First-principles data

## LiCu2P2 in I4/mmm
r2SCAN results
volume: 14.1 Å³/atom
measured: volume = 14.43 Å³/atom (diffraction)

## monoclinic Ga2BeO4 in No. 11
r2SCAN results
net magnetic moment μ: 0.00 μB/atom